Relaxed structures from a DFT study of Re on Ti's site in Pb2ZrTiO6 (R3m)

They can include metastable forms and reference structures, such as a clean host or a free molecule. Learned potentials proposed many of the starting structures, and made any amorphous part.

A periodic cell (O78Pb26ReTi12Zr13, charge +1, atomic moments summing to 1.9 μB), relaxed in r2SCAN:
130
Lattice="11.4679 -3.3105 4.7477 8.6009 1.6552 -9.4954 2.867 8.2762 9.4954" pbc="T T T"
O 9.918 2.442 -7.588
Re 8.603 1.631 -6.332
O 12.899 0.803 -5.327
O 15.776 0.809 -5.312
O 7.182 0.877 -5.31
O 10.028 0.88 -5.312
O 8.604 3.324 -5.261
Pb 11.469 3.309 -4.765
Zr 11.488 -0.012 -3.873
Zr 17.206 -0.01 -3.874
Zr 8.606 4.937 -3.867
O 12.991 -0.897 -2.874
O 15.691 -0.885 -2.877
O 5.729 1.746 -2.866
O 11.482 1.741 -2.861
O 17.201 1.741 -2.868
O 12.824 4.079 -2.86
O 18.75 -0.87 -2.837
O 7.069 4.102 -2.844
O 10.137 4.094 -2.847
Pb 8.604 1.64 -2.441
Pb 14.339 1.655 -2.43
Pb 11.461 6.589 -2.438
Ti 14.345 -1.655 -1.496
Ti 5.735 3.29 -1.497
Ti 11.471 3.292 -1.49
Ti 17.198 3.298 -1.496
O 2.829 -0.009 -0.56
O 8.602 -0.004 -0.58
O 14.342 -0.01 -0.566
O 4.286 2.465 -0.558
O 7.164 2.463 -0.566
O 10.031 2.471 -0.561
O 12.908 2.47 -0.557
O 15.767 2.473 -0.564
O 18.638 2.495 -0.556
O 11.477 4.954 -0.559
O 17.195 4.963 -0.573
O 10.056 7.454 -0.566
O 12.884 7.459 -0.566
Pb 5.736 -0.013 -0.034
Pb 11.47 -0.002 -0.028
Pb 17.211 0.003 -0.024
Pb 8.601 4.938 -0.035
Pb 14.337 4.943 -0.035
Zr 2.871 1.644 0.876
Zr 8.599 1.636 0.881
Zr 14.338 1.642 0.887
Zr 11.47 6.593 0.878
Zr 17.228 6.598 0.865
O 11.469 -1.574 1.884
O 7.076 0.748 1.875
O 4.377 0.767 1.88
O 10.117 0.759 1.882
O 12.817 0.765 1.885
O 15.852 0.762 1.888
O 2.869 3.395 1.882
O 8.581 3.397 1.877
O 14.355 3.402 1.879
O 20.082 3.402 1.885
O 9.948 5.717 1.87
O 12.988 5.717 1.873
O 18.733 5.736 1.883
O 7.264 5.773 1.879
O 15.671 5.778 1.874
O 11.47 8.34 1.895
Pb 8.62 -1.671 2.315
Pb 14.336 -1.658 2.312
Pb 5.73 3.289 2.32
Pb 11.473 3.292 2.31
Pb 17.225 3.276 2.313
Pb 8.468 8.155 2.268
Pb 14.48 8.162 2.268
Ti 5.74 -0.009 3.25
Ti 8.605 4.942 3.246
Ti 14.334 4.946 3.245
Ti 20.075 4.946 3.249
Ti 11.47 -0.016 3.252
O 10.04 -0.86 4.181
O 12.893 -0.858 4.186
O 5.739 1.64 4.181
O 11.467 1.642 4.179
O 17.193 1.639 4.189
O 4.304 4.128 4.183
O 7.164 4.128 4.173
O 10.039 4.129 4.179
O 12.899 4.128 4.179
O 15.776 4.134 4.174
O 18.644 4.124 4.184
O 8.604 6.615 4.17
O 14.333 6.617 4.167
O 20.101 6.607 4.187
Pb 8.6 1.642 4.724
Pb 14.33 1.626 4.717
Pb 5.726 6.606 4.722
Pb 11.47 6.561 4.717
Pb 17.221 6.605 4.711
Zr 5.738 3.303 5.632
Zr 11.469 3.293 5.626
Zr 17.183 3.289 5.612
Zr 8.587 8.265 5.623
O 7.26 2.425 6.624
O 9.96 2.409 6.63
O 12.972 2.4 6.63
O 15.672 2.427 6.625
O 17.246 5.049 6.621
O 5.737 5.061 6.629
O 11.469 5.06 6.61
O 4.381 7.396 6.631
O 7.083 7.402 6.634
O 10.126 7.4 6.602
O 12.816 7.4 6.602
Pb 11.476 0.074 7.071
Pb 8.596 4.961 7.06
Pb 14.343 4.965 7.056
Ti 14.344 1.648 8
Ti 5.731 6.61 8.001
Ti 11.472 6.621 7.987
O 12.902 0.838 8.939
O 14.343 3.31 8.918
O 7.164 5.793 8.932
O 10.03 5.796 8.915
O 12.91 5.793 8.908
O 15.777 5.782 8.915
O 18.652 5.779 8.914
Pb 11.491 3.277 9.471
Zr 14.34 4.959 10.359
O 12.831 4.089 11.383
O 8.567 6.7 11.373
Pb 14.344 4.903 14.058

A periodic cell (O78Pb26ReTi12Zr13, charge -1), relaxed in r2SCAN:
130
Lattice="11.4679 -3.3105 4.7477 8.6009 1.6552 -9.4954 2.867 8.2762 9.4954" pbc="T T T"
O 10.008 2.494 -7.594
Re 8.616 1.672 -6.343
O 10.02 0.787 -5.277
O 12.945 0.801 -5.302
O 15.798 0.827 -5.31
O 8.548 3.322 -5.267
O 7.147 0.785 -5.185
Pb 11.489 3.326 -4.782
Zr 11.466 0.012 -3.891
Zr 17.226 0.007 -3.886
Zr 8.616 4.962 -3.891
O 12.964 -0.902 -2.867
O 15.679 -0.856 -2.861
O 11.472 1.759 -2.883
O 17.23 1.751 -2.874
O 10.123 4.077 -2.879
O 12.817 4.098 -2.884
O 18.694 -0.914 -2.825
O 5.696 1.765 -2.83
O 7.071 4.131 -2.838
Pb 14.355 1.647 -2.438
Pb 8.639 1.669 -2.442
Pb 11.491 6.652 -2.434
Ti 14.348 -1.636 -1.515
Ti 5.763 3.328 -1.504
Ti 11.481 3.324 -1.501
Ti 17.21 3.315 -1.504
O 2.838 0.002 -0.552
O 8.602 0.01 -0.572
O 14.328 0.017 -0.577
O 4.301 2.508 -0.559
O 7.182 2.488 -0.567
O 10.046 2.475 -0.581
O 12.913 2.487 -0.58
O 15.781 2.474 -0.584
O 18.652 2.498 -0.574
O 11.46 4.963 -0.561
O 17.202 4.965 -0.575
O 10.047 7.439 -0.572
O 12.922 7.431 -0.557
Pb 5.764 0 -0.026
Pb 11.497 -0.011 -0.037
Pb 17.258 -0.016 -0.027
Pb 8.623 4.984 -0.027
Pb 14.325 5.001 -0.033
Zr 2.899 1.678 0.875
Zr 8.621 1.657 0.871
Zr 14.353 1.668 0.872
Zr 17.224 6.614 0.874
Zr 11.481 6.666 0.867
O 11.459 -1.57 1.884
O 4.408 0.761 1.884
O 7.106 0.766 1.872
O 10.13 0.768 1.875
O 12.838 0.766 1.87
O 15.853 0.781 1.878
O 2.889 3.441 1.883
O 8.602 3.406 1.87
O 14.346 3.421 1.867
O 20.078 3.413 1.881
O 7.253 5.744 1.882
O 9.944 5.747 1.886
O 12.967 5.726 1.875
O 18.71 5.721 1.895
O 15.661 5.777 1.864
O 11.451 8.355 1.946
Pb 8.661 -1.663 2.308
Pb 14.442 -1.624 2.305
Pb 5.771 3.316 2.32
Pb 17.244 3.31 2.321
Pb 11.489 3.369 2.307
Pb 14.431 8.297 2.304
Pb 8.598 8.281 2.357
Ti 5.761 0.006 3.242
Ti 11.492 0.033 3.226
Ti 8.619 4.971 3.236
Ti 14.345 4.976 3.241
Ti 20.086 4.964 3.248
O 10.084 -0.877 4.181
O 12.887 -0.871 4.185
O 5.739 1.658 4.175
O 11.48 1.657 4.179
O 17.184 1.676 4.196
O 4.317 4.14 4.176
O 7.17 4.113 4.165
O 10.047 4.132 4.17
O 12.919 4.127 4.172
O 18.651 4.127 4.184
O 15.784 4.16 4.17
O 8.552 6.597 4.21
O 14.329 6.632 4.163
O 20.068 6.619 4.185
Pb 11.597 -3.127 4.572
Pb 8.619 1.664 4.717
Pb 14.373 1.682 4.718
Pb 5.78 6.641 4.725
Pb 17.22 6.647 4.723
Pb 11.462 6.723 4.715
Zr 5.755 3.318 5.621
Zr 11.481 3.343 5.617
Zr 17.215 3.325 5.625
Zr 8.629 8.297 5.616
O 7.27 2.419 6.611
O 9.972 2.425 6.615
O 12.97 2.411 6.621
O 15.675 2.482 6.623
O 5.76 5.059 6.625
O 11.481 5.063 6.642
O 17.234 5.077 6.626
O 7.046 7.427 6.636
O 12.816 7.397 6.649
O 10.084 7.349 6.678
O 4.351 7.363 6.655
Pb 11.531 0.118 7.046
Pb 8.626 5.006 7.071
Pb 14.35 5 7.072
Ti 14.362 1.664 7.989
Ti 5.753 6.633 7.985
Ti 11.478 6.627 7.988
O 12.916 0.861 8.939
O 14.33 3.327 8.923
O 7.192 5.805 8.928
O 12.911 5.793 8.939
O 15.769 5.795 8.933
O 18.615 5.789 8.948
O 10.052 5.771 8.956
Pb 11.494 3.324 9.47
Zr 14.356 4.966 10.356
O 12.812 4.109 11.382
O 8.596 6.713 11.376

A periodic cell (O78Pb26ReTi12Zr13, charge -3), relaxed in r2SCAN:
130
Lattice="11.4679 -3.3105 4.7477 8.6009 1.6552 -9.4954 2.867 8.2762 9.4954" pbc="T T T"
O 10.036 2.388 -7.535
Re 8.587 1.639 -6.341
O 15.697 0.7 -5.292
O 12.864 0.882 -5.267
O 9.988 0.73 -5.181
O 7.081 0.861 -5.198
O 8.687 3.326 -5.188
Pb 11.412 3.253 -4.78
Zr 11.425 -0.01 -3.889
Zr 17.188 -0.015 -3.887
Zr 8.6 4.932 -3.887
O 12.878 3.948 -2.858
O 15.737 -1.022 -2.836
O 13.031 -0.789 -2.83
O 18.695 -0.795 -2.798
O 5.556 1.744 -2.824
O 11.361 1.729 -2.81
O 17.084 1.745 -2.841
O 7.138 3.979 -2.814
O 10.195 4.211 -2.821
Pb 14.289 1.635 -2.426
Pb 8.598 1.656 -2.448
Pb 11.443 6.597 -2.418
Ti 14.319 -1.644 -1.524
Ti 5.73 3.286 -1.511
Ti 11.452 3.295 -1.505
Ti 17.183 3.28 -1.504
O 8.719 -0.014 -0.558
O 7.097 2.351 -0.555
O 9.955 2.571 -0.556
O 15.693 2.568 -0.565
O 17.297 4.963 -0.553
O 2.944 -0.015 -0.527
O 14.455 -0.013 -0.543
O 12.853 2.373 -0.528
O 18.561 2.409 -0.52
O 4.213 2.606 -0.535
O 11.609 4.941 -0.525
O 9.971 7.344 -0.524
O 12.821 7.554 -0.532
Pb 5.716 -0.037 -0.022
Pb 11.461 -0.026 -0.031
Pb 17.247 -0.019 -0.029
Pb 14.312 4.947 -0.033
Pb 8.576 4.954 -0.022
Zr 2.851 1.645 0.874
Zr 8.591 1.632 0.874
Zr 14.323 1.636 0.879
Zr 11.456 6.615 0.87
Zr 17.196 6.587 0.876
O 11.314 -1.579 1.89
O 7.15 0.617 1.878
O 12.897 0.625 1.897
O 4.434 0.856 1.908
O 10.179 0.883 1.886
O 15.927 0.892 1.885
O 2.705 3.416 1.907
O 8.422 3.378 1.882
O 14.23 3.384 1.895
O 19.94 3.404 1.916
O 9.991 5.603 1.912
O 15.732 5.631 1.898
O 13.053 5.836 1.915
O 7.311 5.852 1.894
O 18.78 5.864 1.906
O 11.362 8.29 1.963
Pb 8.593 -1.69 2.322
Pb 14.345 -1.674 2.328
Pb 5.738 3.292 2.327
Pb 11.443 3.314 2.323
Pb 17.189 3.263 2.331
Pb 8.559 8.297 2.337
Pb 14.339 8.252 2.335
Ti 5.718 -0.016 3.24
Ti 20.051 4.93 3.241
Ti 8.597 4.964 3.246
Ti 14.306 4.955 3.238
Ti 11.46 -0.007 3.251
O 12.808 -0.969 4.207
O 9.994 -0.773 4.21
O 5.845 1.641 4.186
O 11.569 1.642 4.191
O 17.308 1.646 4.218
O 4.217 4.011 4.197
O 9.962 4.002 4.184
O 15.717 4.021 4.198
O 7.073 4.209 4.18
O 12.832 4.206 4.189
O 18.571 4.227 4.215
O 8.663 6.569 4.239
O 14.466 6.593 4.218
O 20.216 6.602 4.204
Pb 8.579 1.648 4.735
Pb 14.34 1.646 4.725
Pb 5.758 6.629 4.73
Pb 17.163 6.62 4.722
Pb 11.431 6.704 4.723
Zr 5.714 3.3 5.625
Zr 11.456 3.31 5.635
Zr 17.183 3.301 5.627
Zr 8.597 8.288 5.606
O 10.012 2.301 6.634
O 15.732 2.326 6.645
O 7.31 2.543 6.62
O 13.022 2.528 6.639
O 5.572 5.035 6.649
O 11.32 5.048 6.639
O 17.075 5.047 6.649
O 12.873 7.246 6.676
O 7.123 7.266 6.656
O 4.427 7.503 6.659
O 10.148 7.469 6.675
Pb 11.47 -0.001 7.088
Pb 8.587 4.997 7.081
Pb 14.324 4.969 7.088
Ti 14.328 1.627 7.991
Ti 5.721 6.613 7.994
Ti 11.455 6.618 7.98
O 14.438 3.306 8.942
O 12.825 0.955 8.967
O 18.532 5.649 8.969
O 7.093 5.686 8.957
O 12.812 5.656 8.963
O 9.948 5.885 8.962
O 15.679 5.882 8.95
Pb 11.468 3.281 9.473
Zr 14.326 4.944 10.362
O 12.887 3.961 11.407
O 8.435 6.694 11.387
Pb 14.307 4.971 14.158

A periodic cell (O78Pb26ReTi12Zr13, atomic moments summing to 2.8 μB), relaxed in r2SCAN with forces of up to 0.10 eV/Å left:
130
Lattice="11.4679 -3.3105 4.7477 8.6009 1.6552 -9.4954 2.867 8.2762 9.4954" pbc="T T T"
O 9.97 2.441 -7.607
Re 8.603 1.651 -6.348
O 7.141 0.798 -5.261
O 10.071 0.803 -5.265
O 12.927 0.802 -5.306
O 15.784 0.822 -5.318
O 8.607 3.338 -5.256
Pb 11.443 3.288 -4.763
Zr 11.46 0.001 -3.869
Zr 17.196 0 -3.873
Zr 8.605 4.946 -3.866
O 12.983 -0.9 -2.865
O 15.675 -0.876 -2.869
O 18.698 -0.873 -2.852
O 5.725 1.75 -2.852
O 17.197 1.754 -2.868
O 7.073 4.096 -2.85
O 12.821 4.08 -2.86
O 11.484 1.748 -2.848
O 10.134 4.094 -2.849
Pb 8.604 1.642 -2.443
Pb 14.33 1.654 -2.428
Pb 11.466 6.603 -2.434
Ti 14.329 -1.651 -1.497
Ti 5.74 3.303 -1.495
Ti 11.471 3.3 -1.49
Ti 17.197 3.304 -1.495
O 2.847 -0.001 -0.567
O 8.6 -0.005 -0.567
O 14.332 -0.002 -0.565
O 4.295 2.478 -0.559
O 7.169 2.472 -0.565
O 10.035 2.474 -0.563
O 12.908 2.479 -0.555
O 15.765 2.478 -0.567
O 18.638 2.501 -0.557
O 11.477 4.96 -0.554
O 17.193 4.967 -0.571
O 10.047 7.449 -0.565
O 12.89 7.454 -0.569
Pb 5.745 -0.012 -0.03
Pb 11.475 0 -0.03
Pb 17.234 -0.019 -0.021
Pb 8.604 4.952 -0.03
Pb 14.34 4.953 -0.027
Zr 8.605 1.646 0.877
Zr 14.345 1.645 0.886
Zr 2.882 1.656 0.876
Zr 11.472 6.605 0.875
Zr 17.211 6.606 0.88
O 11.47 -1.57 1.887
O 4.394 0.767 1.882
O 7.086 0.76 1.875
O 10.122 0.766 1.88
O 12.818 0.768 1.881
O 15.856 0.767 1.886
O 2.868 3.407 1.883
O 8.591 3.402 1.877
O 14.347 3.402 1.88
O 20.076 3.407 1.888
O 7.258 5.749 1.882
O 9.946 5.731 1.879
O 12.989 5.727 1.883
O 15.678 5.749 1.882
O 18.725 5.735 1.885
O 11.471 8.344 1.893
Pb 8.608 -1.661 2.318
Pb 14.356 -1.657 2.311
Pb 5.738 3.301 2.326
Pb 11.476 3.303 2.318
Pb 17.22 3.291 2.317
Pb 8.534 8.229 2.326
Pb 14.402 8.233 2.329
Ti 5.743 -0.003 3.252
Ti 11.472 -0.004 3.25
Ti 8.604 4.95 3.251
Ti 14.336 4.952 3.251
Ti 20.072 4.952 3.253
O 10.046 -0.857 4.178
O 12.897 -0.853 4.179
O 5.74 1.648 4.181
O 11.469 1.645 4.184
O 17.202 1.648 4.191
O 4.305 4.134 4.181
O 7.164 4.121 4.175
O 10.034 4.122 4.179
O 12.905 4.119 4.181
O 15.775 4.124 4.178
O 18.638 4.128 4.186
O 8.58 6.603 4.189
O 14.356 6.602 4.189
O 20.088 6.616 4.181
Pb 14.332 1.65 4.719
Pb 8.602 1.655 4.724
Pb 5.743 6.619 4.729
Pb 17.197 6.618 4.726
Pb 11.467 6.66 4.727
Zr 5.73 3.303 5.632
Zr 11.469 3.322 5.627
Zr 17.195 3.301 5.626
Zr 8.609 8.278 5.626
O 7.259 2.435 6.624
O 9.959 2.417 6.628
O 12.97 2.407 6.629
O 15.671 2.435 6.625
O 5.732 5.059 6.63
O 11.468 5.061 6.633
O 17.221 5.054 6.631
O 4.378 7.395 6.637
O 7.074 7.395 6.633
O 10.113 7.382 6.643
O 12.817 7.387 6.641
Pb 11.478 0.083 7.074
Pb 8.6 4.975 7.068
Pb 14.337 4.981 7.065
Ti 14.346 1.655 8.002
Ti 5.738 6.617 7.999
Ti 11.469 6.614 8
O 12.901 0.846 8.938
O 14.34 3.312 8.923
O 7.167 5.792 8.934
O 10.032 5.784 8.936
O 12.899 5.782 8.934
O 15.758 5.792 8.924
O 18.618 5.778 8.935
Pb 11.475 3.295 9.477
Zr 14.338 4.96 10.366
O 12.825 4.087 11.386
O 8.591 6.708 11.377
Pb 14.346 4.97 14.102

A periodic cell (O78Pb26ReTi12Zr13, charge +2, atomic moments summing to 0.9 μB), relaxed in r2SCAN:
130
Lattice="11.4679 -3.3105 4.7477 8.6009 1.6552 -9.4954 2.867 8.2762 9.4954" pbc="T T T"
O 9.897 2.415 -7.577
Re 8.592 1.659 -6.334
O 7.279 0.896 -5.352
O 12.901 0.807 -5.314
O 15.775 0.828 -5.319
O 10.043 0.904 -5.33
O 8.663 3.282 -5.319
Pb 11.469 3.319 -4.767
Zr 11.465 -0.001 -3.868
Zr 17.178 0.002 -3.867
Zr 8.59 4.969 -3.868
O 12.958 -0.914 -2.868
O 15.654 -0.857 -2.883
O 5.733 1.753 -2.904
O 11.479 1.75 -2.855
O 17.178 1.76 -2.878
O 7.066 4.091 -2.879
O 10.122 4.105 -2.862
O 12.815 4.089 -2.857
O 18.738 -0.844 -2.832
Pb 8.565 1.641 -2.436
Pb 14.309 1.669 -2.436
Pb 11.45 6.601 -2.439
Ti 14.321 -1.643 -1.499
Ti 5.724 3.295 -1.514
Ti 11.446 3.308 -1.494
Ti 17.177 3.304 -1.494
O 2.807 -0.001 -0.557
O 8.583 0.009 -0.578
O 14.33 -0.005 -0.562
O 4.271 2.469 -0.573
O 7.142 2.465 -0.579
O 10.012 2.488 -0.558
O 12.884 2.482 -0.553
O 15.756 2.469 -0.561
O 18.623 2.477 -0.572
O 11.454 4.972 -0.555
O 17.193 4.964 -0.568
O 10.034 7.471 -0.561
O 12.868 7.46 -0.563
Pb 5.727 -0.008 -0.04
Pb 11.435 0.011 -0.032
Pb 17.105 0.043 -0.029
Pb 8.601 4.957 -0.048
Pb 14.31 4.97 -0.038
Zr 2.866 1.651 0.861
Zr 8.579 1.66 0.883
Zr 14.298 1.666 0.888
Zr 11.454 6.622 0.877
Zr 17.206 6.612 0.868
O 11.452 -1.571 1.888
O 4.359 0.778 1.885
O 7.054 0.77 1.872
O 10.091 0.767 1.883
O 12.794 0.77 1.891
O 15.834 0.768 1.866
O 2.848 3.391 1.873
O 8.552 3.424 1.877
O 14.33 3.415 1.885
O 20.062 3.403 1.881
O 9.949 5.726 1.867
O 12.974 5.735 1.873
O 18.716 5.745 1.88
O 7.265 5.825 1.87
O 15.659 5.778 1.876
O 11.497 8.389 1.915
Pb 8.336 8.122 2.197
Pb 14.294 -1.651 2.304
Pb 8.592 -1.643 2.307
Pb 5.707 3.276 2.321
Pb 11.454 3.329 2.303
Pb 17.199 3.305 2.3
Pb 14.457 8.186 2.275
Ti 11.449 0 3.248
Ti 8.583 4.96 3.244
Ti 14.315 4.963 3.243
Ti 20.053 4.964 3.246
Ti 5.727 -0.004 3.253
O 10.033 -0.866 4.183
O 12.868 -0.857 4.189
O 11.45 1.648 4.185
O 17.187 1.645 4.171
O 5.73 1.655 4.181
O 4.281 4.138 4.186
O 10.016 4.149 4.181
O 12.877 4.147 4.179
O 15.76 4.149 4.177
O 18.626 4.139 4.178
O 7.142 4.165 4.171
O 14.321 6.629 4.167
O 20.095 6.618 4.191
O 8.617 6.653 4.154
Pb 8.577 1.65 4.717
Pb 14.297 1.63 4.708
Pb 5.651 6.586 4.709
Pb 11.444 6.556 4.718
Pb 17.186 6.615 4.703
Zr 5.726 3.314 5.634
Zr 11.449 3.312 5.615
Zr 17.143 3.279 5.593
Zr 8.526 8.248 5.627
O 7.252 2.447 6.628
O 9.961 2.4 6.634
O 12.944 2.395 6.622
O 15.652 2.423 6.622
O 17.264 5.046 6.613
O 5.707 5.074 6.628
O 11.447 5.072 6.609
O 4.353 7.401 6.633
O 7.057 7.41 6.642
O 10.108 7.424 6.589
O 12.797 7.408 6.604
Pb 11.435 0.159 7.022
Pb 8.575 4.956 7.067
Pb 14.31 4.99 7.054
Ti 14.319 1.648 7.995
Ti 5.703 6.618 8.01
Ti 11.446 6.636 7.98
O 12.873 0.831 8.919
O 14.325 3.308 8.916
O 7.142 5.79 8.93
O 10.011 5.807 8.912
O 12.89 5.802 8.902
O 15.77 5.774 8.913
O 18.663 5.811 8.899
Pb 11.468 3.309 9.464
Zr 14.316 4.97 10.353
O 12.811 4.097 11.383
O 8.562 6.713 11.374
Pb 14.269 4.971 14.012

A periodic cell (O36Pb12ReTi5Zr6, charge +3), relaxed in r2SCAN with forces of up to 0.22 eV/Å left:
60
Lattice="5.7339 -6.621 -4.7477 -2.867 8.2762 -4.7477 5.7339 6.621 4.7477" pbc="T T T"
O 4.175 2.432 -7.427
Re 2.833 1.655 -6.304
O 5.627 -1.636 -5.291
O 2.766 3.231 -5.31
O 1.463 5.848 -5.304
O 4.149 0.918 -5.24
O 4.341 5.755 -5.226
O 7.192 5.842 -5.245
Pb 5.786 3.348 -4.763
Zr 2.824 4.944 -3.899
Zr 8.571 5.007 -3.856
Zr 5.809 0.011 -3.85
O 4.265 -0.89 -2.87
O 1.494 9.058 -2.856
O 7.241 -0.945 -2.814
O 5.667 1.761 -2.824
O 4.343 4.13 -2.825
O 7.064 4.085 -2.843
O 1.242 4.193 -2.849
O 2.832 6.68 -2.833
O 4.199 9.028 -2.79
O 7.27 9.001 -2.789
O 8.615 6.748 -2.7
Pb 5.524 -3.114 -2.539
Pb 8.628 1.828 -2.468
Pb 0.187 6.508 -2.479
Pb 5.46 6.5 -2.505
Pb 2.917 1.573 -2.422
Ti 2.783 -1.667 -1.475
Ti 8.523 -1.673 -1.476
Ti 0.018 3.3 -1.479
Ti 5.717 3.295 -1.47
Ti 2.846 8.314 -1.468
O 1.375 7.46 -0.561
O 7.219 7.51 -0.553
O 2.908 0.019 -0.543
O 8.684 -0.029 -0.489
O 10.072 2.404 -0.51
O 4.304 2.49 -0.49
O 7.174 2.513 -0.506
O 1.452 2.571 -0.499
O 5.662 4.981 -0.539
O 4.269 7.48 -0.504
O 2.793 9.941 -0.507
O 4.363 12.383 -0.455
Pb 5.584 -0.018 -0.066
Pb 2.915 4.884 -0.061
Pb 8.639 4.904 -0.027
Pb 5.601 9.948 -0.029
Zr 2.791 1.625 0.889
Zr 8.498 1.63 0.89
Zr 5.714 6.603 0.876
O 3.005 3.398 1.921
O 8.715 3.387 1.907
O 7.277 5.743 1.913
O 5.779 8.349 1.945
O 4.273 10.592 1.908
O 4.299 5.769 2.005
Pb 5.52 3.289 2.265
Pb 5.415 6.627 4.338

A periodic cell (O78Pb26ReTi12Zr13, charge +3), relaxed in r2SCAN with forces of up to 0.11 eV/Å left:
130
Lattice="11.4679 -3.3105 4.7477 8.6009 1.6552 -9.4954 2.867 8.2762 9.4954" pbc="T T T"
O 9.922 2.418 -7.517
Re 8.597 1.653 -6.344
O 7.244 0.88 -5.354
O 12.88 0.836 -5.33
O 15.784 0.813 -5.32
O 9.927 0.876 -5.334
O 8.577 3.202 -5.344
Pb 11.539 3.365 -4.767
Zr 11.503 -0.017 -3.866
Zr 17.16 0.02 -3.875
Zr 8.594 5.004 -3.859
O 12.977 -0.918 -2.875
O 15.672 -0.863 -2.871
O 11.471 1.744 -2.87
O 17.223 1.749 -2.871
O 5.739 1.762 -2.89
O 7.079 4.11 -2.874
O 10.12 4.076 -2.89
O 12.833 4.078 -2.876
O 18.761 -0.9 -2.825
Pb 8.613 1.643 -2.434
Pb 14.315 1.69 -2.434
Pb 11.431 6.62 -2.446
Ti 14.343 -1.645 -1.489
Ti 5.732 3.277 -1.512
Ti 11.453 3.312 -1.504
Ti 17.187 3.318 -1.485
O 2.88 0.001 -0.565
O 8.614 0.016 -0.591
O 14.334 -0.005 -0.555
O 4.29 2.477 -0.567
O 7.164 2.484 -0.569
O 10.038 2.479 -0.561
O 12.902 2.496 -0.57
O 15.782 2.459 -0.566
O 18.652 2.468 -0.574
O 11.448 4.981 -0.569
O 17.209 4.961 -0.556
O 10.088 7.514 -0.561
O 12.919 7.438 -0.549
Pb 5.709 -0.003 -0.059
Pb 14.323 4.993 -0.051
Pb 11.442 0.013 -0.037
Pb 17.117 0.057 -0.024
Pb 8.594 4.944 -0.041
Zr 2.848 1.626 0.865
Zr 8.587 1.658 0.882
Zr 14.299 1.673 0.883
Zr 11.458 6.614 0.865
O 11.523 -1.584 1.902
O 7.093 0.722 1.873
O 10.081 0.711 1.876
O 4.403 0.814 1.873
O 12.788 0.81 1.888
O 15.849 0.803 1.866
O 2.912 3.386 1.859
O 8.604 3.413 1.883
O 14.396 3.43 1.884
O 20.141 3.415 1.889
O 9.961 5.734 1.87
O 12.965 5.716 1.864
O 7.273 5.799 1.864
O 15.645 5.841 1.86
O 18.754 5.76 1.9
O 11.465 8.41 1.955
Pb 8.36 8.132 2.21
Pb 14.565 8.129 2.215
Pb 14.325 -1.674 2.306
Pb 8.606 -1.558 2.278
Pb 17.136 3.234 2.3
Pb 5.671 3.269 2.306
Pb 11.452 3.343 2.296
Ti 5.729 0.008 3.243
Ti 11.479 0.007 3.244
Ti 8.591 4.96 3.25
Ti 14.323 4.96 3.244
Ti 20.03 4.961 3.241
O 10.07 -0.902 4.18
O 12.915 -0.81 4.193
O 11.437 1.647 4.18
O 5.737 1.651 4.179
O 17.18 1.654 4.165
O 4.29 4.114 4.186
O 10.03 4.149 4.189
O 12.899 4.144 4.179
O 18.658 4.132 4.194
O 7.159 4.152 4.176
O 15.792 4.192 4.174
O 8.605 6.644 4.158
O 14.308 6.649 4.151
O 20.16 6.603 4.22
Pb 14.315 1.578 4.703
Pb 8.599 1.675 4.712
Pb 5.727 6.595 4.715
Pb 11.468 6.554 4.722
Pb 17.2 6.573 4.71
Zr 5.756 3.322 5.635
Zr 11.467 3.326 5.61
Zr 17.149 3.27 5.605
Zr 8.569 8.263 5.622
O 12.932 2.348 6.623
O 7.276 2.427 6.627
O 9.992 2.381 6.631
O 15.651 2.445 6.64
O 17.288 5.046 6.609
O 5.762 5.067 6.631
O 11.497 5.063 6.626
O 4.391 7.398 6.639
O 7.094 7.408 6.626
O 10.119 7.399 6.596
O 12.814 7.411 6.599
Pb 11.421 0.237 6.977
Pb 8.568 5.019 7.059
Pb 14.336 4.971 7.058
Ti 14.325 1.633 7.997
Ti 5.714 6.616 8.01
Ti 11.473 6.642 7.983
O 12.891 0.774 8.905
O 14.282 3.288 8.925
O 7.18 5.801 8.921
O 10.044 5.807 8.928
O 12.911 5.81 8.922
O 15.788 5.754 8.901
O 18.66 5.803 8.911
Pb 11.518 3.359 9.453
Zr 14.356 4.97 10.345
Zr 8.646 4.946 10.351
O 12.866 4.12 11.413
O 8.519 6.707 11.371
Pb 14.103 4.954 13.867

A periodic cell (O36Pb12ReTi5Zr6, charge +3), relaxed in r2SCAN with forces of up to 0.16 eV/Å left:
60
Lattice="5.7339 -6.621 -4.7477 -2.867 8.2762 -4.7477 5.7339 6.621 4.7477" pbc="T T T"
O 4.204 2.393 -7.463
Re 2.842 1.684 -6.305
O 5.848 -1.656 -5.26
O 4.278 0.869 -5.286
O 1.438 5.726 -5.284
O 1.599 0.898 -5.174
O 2.962 3.193 -5.248
O 7.18 5.732 -5.241
O 4.415 5.764 -5.157
Pb 5.765 3.572 -4.879
Zr 5.673 0.074 -3.874
Zr 2.799 5.001 -3.92
Zr 8.573 5.073 -3.888
O 1.382 4.006 -2.857
O 4.338 -0.947 -2.761
O 7.269 -0.886 -2.821
O 7.16 4.032 -2.847
O 4.399 4.103 -2.784
O 2.874 6.63 -2.763
O 1.47 8.995 -2.802
O 4.259 8.984 -2.803
Pb 5.435 -3.101 -2.679
O 5.838 1.704 -2.71
Pb 5.367 6.699 -2.668
Pb 8.352 1.87 -2.644
O 8.604 6.729 -2.645
O 7.27 9.034 -2.636
Pb 2.599 1.763 -2.548
Pb 0.135 6.767 -2.478
Ti 2.785 -1.589 -1.532
Ti 8.493 -1.621 -1.538
Ti -0.083 3.364 -1.55
Ti 5.629 3.35 -1.522
Ti 2.831 8.373 -1.49
O 2.955 -0.013 -0.488
O 1.552 2.583 -0.518
O 7.264 2.556 -0.531
O 5.873 4.952 -0.473
O 1.466 7.434 -0.494
O 4.315 7.46 -0.525
O 2.913 9.909 -0.456
O 4.404 12.355 -0.452
O 8.737 -0.05 -0.448
O 10.19 2.44 -0.386
O 4.431 2.451 -0.392
Pb 5.485 0.137 -0.207
Pb 2.602 4.98 -0.204
Pb 5.566 10.184 -0.233
Pb 8.372 4.89 -0.135
Zr 8.492 1.665 0.801
Zr 5.624 6.641 0.796
Zr 2.782 1.701 0.862
O 8.71 3.353 1.933
O 7.289 5.731 1.925
O 4.369 10.647 1.941
O 2.979 3.385 1.979
O 4.382 5.714 2.071
O 5.867 8.216 2.117
Pb 5.481 3.448 2.157
Pb 5.466 6.775 4.142
